First-principles data

Eu₇H₁₂Cl₂ (No. 174)
functional: r2SCAN+U
ΘCW: 4.3 K

IrY₆Sb₂ (No. 189)
functional: r2SCAN meta-GGA
ΘCW: 341 K

BiCuEu (No. 194)
functional: r2SCAN+U
ΘCW: -22 K
lab value: Curie-Weiss temperature -11 K (for Eu, in the basal plane, from a Curie–Weiss fit, on a single crystal)

MnK₃O₃ (No. 14)
functional: r2SCAN meta-GGA
ΘCW: -164 K

V6PdGe (Pm-3)
functional: r2SCAN meta-GGA
ΘCW: 237 K

EuI₃ (europium triiodide) (No. 63)
functional: r2SCAN+U
ΘCW: 57 K

Cr₃N₂ (No. 167)
functional: r2SCAN meta-GGA
ΘCW: -1010 K

Ti₂Mn₂BaO₇ (No. 44)
functional: r2SCAN meta-GGA
ΘCW: -421 K

TiFeBa₂O₆ (No. 225)
functional: r2SCAN meta-GGA
ΘCW: -1.7 K

RuV₂Ti (No. 216)
functional: r2SCAN meta-GGA
ΘCW: 142 K

TaK₂I₂Br₄ (No. 2)
functional: r2SCAN+rVV10
ΘCW: 3.0 K

Mn₅C₂ (No. 15)
functional: r2SCAN meta-GGA
ΘCW: -649 K